r²SCAN run on indium gallium aluminum phosphide (InGa2AlP4) (Pm, No. 6) finished: volume = 21.6 Å³ per atom
GGA-PBEsol run on aluminum antimonide (AlSb) finished: volume = 29.2 Å³ per atom [lab value: volume = 28.86 Å³/atom (diffraction)]